Simulation summary

As measured, unstrained AlSb (F-43m) has a static permittivity of 12.04. According to PBE, wurtzite AlSb (+3% shear strain between [11-20] and [0001]) (remark: doubtful) has a static permittivity of 13.
According to PBEsol, Ni2Pd2SiGe3 in Pm (+3% biaxial strain in the (001) plane) has a longest distance from Pd to its first shell of neighbours of 3.054 Å and a strain normal to the (001) plane of -3.612 %.